DFT results

formula, symmetry, case, functional, remark, result, experimental value
Si₃GeS₄Se₄, P1, -, HSE06 hybrid DFT, -, volume 25 Å³/atom, -
NaLuRuH₆, F4̄3m, -, r2SCAN meta-GGA, without LO-TO splitting, highest zone-center phonon 1919 cm-1, -
kesterite-type Cu₂MnGeS₄, -, -, GGA-PBEsol, -, volume 18 Å³/atom, -
MnFe₇N₂, I4/mmm, -, HSE06 hybrid DFT, -, calculated band gap 0.0 eV, -
Ca₄Zn₂NiRu₃, Cm, -, HISS, -, calculated band gap 0.0 eV, -
3R-silver indium oxide, -, "under uniaxial strain of +2.4% in the [11̄00] direction, other dimensions fixed", DFT-LDA, without LO-TO splitting, highest zone-center phonon 611 cm-1, "unstrained AgInO2 (3-layer polytype, R-3m): highest zone-centre phonon 614 cm⁻¹ (powder, Raman)"
Cs₄Cu₄Te₃Se, Cm, -, PET-OMAD-S (machine-learned potential), -, volume 39 Å³/atom, -
Mo3Cu2Al, P4/mmm, -, GGA-PBEsol, -, lowest optical phonon at the zone centre (negative if imaginary) 91.35 cm⁻¹; resistivity from phonons at 300 K (in the basal plane) 14.16 μΩ cm; resistivity from phonons at 300 K (along c) 54.82 μΩ cm; electron-phonon coupling constant λ 0.493; electrons' mean free path at 300 K 6.351 nm, -
GaSe, P63/mmc, on the lattice of GaS, DFT-LDA, -, lowest optical phonon at the zone centre (negative if imaginary) 34.48 cm⁻¹, -
ordered HfS₀.₅Se₁.₅, C2/m, -, r2SCAN+D3(BJ), -, formation energy -1.6 eV/atom, -
InGe, P4/mmm, -, HSE06 hybrid DFT, -, density of states within about 0.2 eV of the Fermi level 0.424 states/eV per atom; mean Fermi velocity 13.38 10⁵ m/s, -
In₆N₃PAs₂, P31m, -, GGA-PBEsol, -, bulk modulus 80 GPa, -